We ran DFT (PBEsol) on GaAlNP in Pmn2₁, No. 31 and found that its lattice constant a is 3.472 Å, its lattice constant b is 6.169 Å, its lattice constant c is 5.656 Å, its density is 3.885 g/cm³ and its mean distance to the nearest neighbour is 2.024 Å.
We ran r2SCAN meta-GGA on CaMg5Se6 in C2/m (at 4 GPa) and found that its lattice constant a is 6.677 Å, its lattice constant b is 11.57 Å, its lattice constant c is 6.674 Å, its density is 4.341 g/cm³, its mean distance to the nearest neighbour is 2.666 Å and its shortest distance from Mg to its first shell of neighbours is 2.624 Å.
We ran r2SCAN meta-GGA on Cu₂GeSTe₂ in Cm, No. 8 and found that its lattice constant a is 6.969 Å, its lattice constant b is 12.25 Å, its lattice constant c is 4.169 Å, its density is 5.670 g/cm³, its mean distance to the nearest neighbour is 2.386 Å and its mean distance from S to its 4 nearest neighbours is 2.347 Å.
When Cs₂NaCdF₆ in Fm3̄m, No. 225 (at a pressure of 4 GPa) is calculated with r2SCAN meta-GGA, the lattice constant a is 8.680 Å, the density is 5.232 g/cm³, the mean distance to the nearest neighbour is 2.321 Å and the mean distance from the Cd site to its 6 nearest neighbours is 2.121 Å.
We ran r2SCAN meta-GGA on chalcopyrite magnesium silicon nitride in I4̄2d, No. 122 and found that its lattice constant a is 4.587 Å, its lattice constant c is 8.014 Å, its density is 3.167 g/cm³, its mean distance to the nearest neighbour is 1.835 Å, its shortest distance from Si to its first shell of neighbours is 1.750 Å and its longest distance from Si to its first shell of neighbours is 1.750 Å. When MgSiN2 (Pna21) is measured, the density is 3140 kg/m³, or 3.14 g/cm³ (ceramic, 300 K).
When Sc₄S in R3̄m, No. 166 (at a pressure of 2 GPa) is calculated with r2SCAN meta-GGA, the lattice constant a is 3.401 Å, the lattice constant c is 33.19 Å, the density is 3.175 g/cm³, the mean distance to the nearest neighbour is 2.830 Å, the shortest distance from Sc to its first shell of neighbours is 2.537 Å and the longest distance from Sc to its first shell of neighbours is 3.401 Å.
When C40 vanadium disilicide in P6₂22, No. 180 is calculated with r2SCAN meta-GGA, the lattice constant a is 4.532 Å, the lattice constant c is 6.321 Å, the density is 4.746 g/cm³, the mean distance to the nearest neighbour is 2.472 Å, the shortest distance from V to its first shell of neighbours is 2.489 Å and the longest distance from V to its first shell of neighbours is 2.649 Å. As measured, VSi2 (P6222) has a = 4.6, c = 6.4 Å (hexagonal) and a density of 4.6 g/cm³ (300 K).
We ran r2SCAN meta-GGA on CdMgS2 in Pmn21 (-2.4% uniaxial strain along [001]) and found that its lattice constant a is 4.122 Å, its lattice constant b is 8.235 Å, its lattice constant c is 5.626 Å, its density is 3.492 g/cm³, its mean distance to the nearest neighbour is 2.468 Å and its shortest distance from S to its first shell of neighbours is 2.442 Å.
When wurtzite BeTe in P63mc (+2.4% biaxial strain in the (0001) plane) is calculated with r2SCAN meta-GGA, the lattice constant a is 4.085 Å, the lattice constant c is 6.543 Å, the density is 4.798 g/cm³, the mean distance to the nearest neighbour is 2.463 Å, the shortest distance from Be to its first shell of neighbours is 2.463 Å and the longest distance from Be to its first shell of neighbours is 2.493 Å. Experiment gives unstrained BeTe (zincblende, F-43m) a density of 5.09 g/cm³ (calculated (X-ray) density).
We ran r2SCAN meta-GGA on SrCa₂Se₃ in P3̄m1, No. 164 and found that its lattice constant a is 4.281 Å, its lattice constant c is 10.49 Å, its density is 4.035 g/cm³ and its mean distance to the nearest neighbour is 3.010 Å.
We ran r2SCAN meta-GGA on LaYCu₂S₄ in P3̄m1, No. 164 (-0.75% (112̄0) biaxial strain) and found that its lattice constant a is 4.238 Å, its lattice constant c is 13.96 Å, its density is 3.665 g/cm³, its mean distance to the nearest neighbour is 2.282 Å, its shortest distance from Y to its first shell of neighbours is 2.773 Å and its longest distance from Y to its first shell of neighbours is 2.786 Å.
We ran r2SCAN meta-GGA on barium aluminum tantalate in Fm3̄m, No. 225 and found that its lattice constant a is 7.974 Å, its density is 7.580 g/cm³, its mean distance to the nearest neighbour is 2.149 Å, its shortest distance from Ba to its first shell of neighbours is 2.819 Å and its longest distance from Ba to its first shell of neighbours is 2.819 Å.
We ran r2SCAN meta-GGA on strontium metavanadate in C2/m, No. 12 and found that its lattice constant a is 9.293 Å, its lattice constant b is 3.635 Å, its lattice constant c is 7.396 Å, its density is 4.024 g/cm³, its mean distance to the nearest neighbour is 1.802 Å and its β of the conventional cell is 109.4 °.
When Y₃GaSe₂ in Immm, No. 71 (-1% (001) biaxial strain) is calculated with r2SCAN meta-GGA, the lattice constant a is 3.975 Å, the lattice constant b is 5.762 Å, the lattice constant c is 12.75 Å, the density is 5.623 g/cm³, the mean distance to the nearest neighbour is 2.881 Å and the shortest distance from Se to its first shell of neighbours is 2.882 Å.
We ran r2SCAN meta-GGA on Cu2CdGeTe4 in I-42m and found that its lattice constant a is 6.182 Å, its lattice constant c is 12.00 Å, its density is 5.958 g/cm³, its mean distance to the nearest neighbour is 2.614 Å, its shortest distance from Cd to its first shell of neighbours is 2.839 Å and its longest distance from Cd to its first shell of neighbours is 2.839 Å. Experimentally, it has a = 6.114 Å (tetragonal, XRD) and a density of 6.05 g/cm³ (tetragonal).
When PtSeTe in P3̄m1, No. 164 is calculated with r2SCAN+D3(BJ), the lattice constant a is 3.903 Å, the lattice constant c is 10.22 Å, the density is 9.889 g/cm³, the mean distance to the nearest neighbour is 2.613 Å, the shortest distance from Te to its first shell of neighbours is 2.666 Å and the longest distance from Te to its first shell of neighbours is 2.666 Å.
When InGaAsSb in Pmm2, No. 25 is calculated with r2SCAN meta-GGA, the lattice constant a is 4.310 Å, the lattice constant b is 4.333 Å, the lattice constant c is 12.29 Å, the density is 5.518 g/cm³ and the mean distance to the nearest neighbour is 2.622 Å.
When Nb2Se in P4/nmm is calculated with r2SCAN+D3(BJ), the lattice constant a is 3.379 Å, the lattice constant c is 9.882 Å, the density is 7.796 g/cm³, the mean distance to the nearest neighbour is 2.712 Å and the mean distance from Nb to its 13 nearest neighbours is 3.002 Å.
We ran HSE06 hybrid DFT on InAlB₂P₄ in Pmm2, No. 25 (at a pressure of 10 GPa) and found that its lattice constant a is 3.422 Å, its lattice constant b is 6.853 Å, its lattice constant c is 5.276 Å, its density is 3.856 g/cm³, its mean distance to the nearest neighbour is 2.084 Å and its shortest distance from B to its first shell of neighbours is 1.989 Å.
When Mg₂H₂O₃ in P3̄m1, No. 164 is calculated with HSE06+D3, the lattice constant a is 3.037 Å, the lattice constant c is 7.297 Å, the density is 2.809 g/cm³, the mean distance to the nearest neighbour is 1.435 Å, the shortest distance from O to its first shell of neighbours is 0.957 Å and the longest distance from O to its first shell of neighbours is 2.129 Å.
When InSbS₃ in Cmc2₁, No. 36 (-2.4% [010] uniaxial strain) is calculated with r2SCAN+D3(BJ), the lattice constant a is 3.803 Å, the lattice constant b is 18.56 Å, the lattice constant c is 6.587 Å, the density is 4.753 g/cm³, the mean distance to the nearest neighbour is 2.584 Å and the shortest distance from S to its first shell of neighbours is 2.546 Å.
When AlBN₂ in R3m, No. 160 is calculated with r2SCAN meta-GGA, the lattice constant a is 2.848 Å, the lattice constant c is 27.90 Å, the density is 3.347 g/cm³, the mean distance to the nearest neighbour is 1.653 Å, the shortest distance from N to its first shell of neighbours is 1.520 Å and the longest distance from N to its first shell of neighbours is 1.875 Å.
When NaAgF2 in P21/m (+2% uniaxial strain along [100]) is calculated with r2SCAN meta-GGA, the lattice constant a is 4.775 Å, the lattice constant b is 3.248 Å, the lattice constant c is 6.941 Å, the density is 5.229 g/cm³, the mean distance to the nearest neighbour is 2.292 Å and the shortest distance from Ag to its first shell of neighbours is 2.383 Å.
When Sc₂SSe₂ in Immm, No. 71 (+1.5% (001) biaxial strain) is calculated with r2SCAN meta-GGA, the lattice constant a is 3.794 Å, the lattice constant b is 5.484 Å, the lattice constant c is 11.42 Å, the density is 3.913 g/cm³, the mean distance to the nearest neighbour is 2.642 Å and the shortest distance from S to its first shell of neighbours is 2.617 Å.
When Se in P21 is calculated with rVV10, the lattice constant a is 4.223 Å, the lattice constant b is 6.401 Å, the lattice constant c is 4.235 Å, the density is 4.583 g/cm³, the mean distance to the nearest neighbour is 2.423 Å and the β of the conventional cell is 90.26 °. Experiment gives Se (phase not stated) a density of 4.79 g/cm³ (at STP).
When hexagonal molybdenum ditelluride is calculated with r2SCAN+rVV10, the lattice constant a is 3.546 Å, the lattice constant c is 14.20 Å, the density is 7.538 g/cm³, the mean distance to the nearest neighbour is 2.724 Å, the shortest distance from Mo to its first shell of neighbours is 2.724 Å and the longest distance from Mo to its first shell of neighbours is 2.724 Å. Experiment gives it a = 3.517 Å (2H) and a density of 7.8 g/cm³ (2H (α)).
When La2Ni in I4/mcm is calculated with r2SCAN meta-GGA, the lattice constant a is 7.045 Å, the lattice constant c is 6.530 Å, the density is 6.896 g/cm³ and the mean distance to the nearest neighbour is 3.040 Å.
We ran r2SCAN meta-GGA on PbSnSSe in R3m and found that its lattice constant a is 4.240 Å, its lattice constant c is 41.59 Å, its density is 6.724 g/cm³, its mean distance to the nearest neighbour is 2.970 Å, its shortest distance from Se to its first shell of neighbours is 2.989 Å and its longest distance from Se to its first shell of neighbours is 3.053 Å.
We ran DFT (PBEsol) on SrMn2Sb2 in P-3m1 (-2% biaxial strain in the (0001) plane) (remark: not the ground state) and found that its lattice constant a is 4.174 Å, its lattice constant c is 8.023 Å, its density is 6.050 g/cm³, its mean distance to the nearest neighbour is 2.737 Å, its shortest distance from Sr to its first shell of neighbours is 3.265 Å and its longest distance from Sr to its first shell of neighbours is 3.265 Å. Experiment gives unstrained SrMn2Sb2 (trigonal CaAl2Si2-type, P-3m1) a = 4.589, c = 7.753 Å (300 K, hexagonal setting, powder XRD).
We ran r2SCAN meta-GGA on BaPdO₃ in P6₃mc, No. 186 and found that its lattice constant a is 5.720 Å, its lattice constant c is 5.327 Å, its density is 6.419 g/cm³, its mean distance to the nearest neighbour is 2.163 Å and its shortest distance from Pd to another atom is 2.007 Å.
We ran r2SCAN+rVV10 on GaAl3N3Sb in P3m1 and found that its lattice constant a is 3.098 Å, its lattice constant c is 13.90 Å, its density is 4.518 g/cm³ and its mean distance to the nearest neighbour is 2.007 Å.
We ran r2SCAN meta-GGA on strontium disulfide in I4/mcm, No. 140 and found that its lattice constant a is 6.127 Å, its lattice constant c is 7.681 Å, its density is 3.495 g/cm³ and its mean distance to the nearest neighbour is 2.441 Å. When it is measured, a = 6.095, c = 7.616 Å (cell quoted from ICSD entry 642).